Calculated properties

crystal & symmetry & case & functional & remark & volume per atom [Å³/atom] & observed \\
\hline
MoO$_{9}$Re$_{2}$ & Cmmm & - & PW91 & - & 15.1 & - \\
SiO2 & I4/mmm & - & DFT (PBEsol) & - & 17.9 & SiO2 (P3221): volume 12.56 Å³/atom (298 K, diffraction) \\
INNaTi & R3m & - & PET-OMat-S (machine-learned potential) & - & 18.7 & - \\
MoS$_{2}$Se$_{2}$W & Cm & under uniaxial strain of +1.2% in the [001] direction & GFN1-xTB (tight binding) & doubtful: it relaxed to a cell whose proportions differ from the given one's by over 8% & 18.2 & - \\
CdHgSe$_{2}$ & P3m1 & - & DFT (PBEsol) & - & 28.6 & - \\
MnPbTe$_{2}$ & C2/m & - & MACE-MPA-0 (machine-learned potential) & - & 29.8 & - \\
Ag2SiTeO6 & R3 & - & MACE-MPA-0 (machine-learned potential) & - & 12.8 & - \\
PtRu & P$\bar{6}$m2 & (11$\bar{2}$0) in-plane biaxial strain of +3% & optB88-vdW & - & 15.4 & - \\
Cl$_{6}$CsKSn & P4$_{2}$/mmc & - & DFT (PBEsol) & - & 29.0 & - \\
HgS$_{2}$Zn & P$\bar{4}$m2 & under uniaxial strain of -0.75% in the [100] direction & Stillinger-Weber (force field) & - & 22.3 & - \\
O$_{6}$Pb$_{2}$SnZr & Cm & (001) in-plane biaxial strain of -1.2% & DFT (PBEsol) & - & 13.9 & - \\
FeAl & Pm-3m & +1.2% biaxial strain in the (001) plane & DFT (LDA) & - & 11.2 & unstrained FeAl (Pm-3m): volume 12.32 Å³/atom (diffraction) \\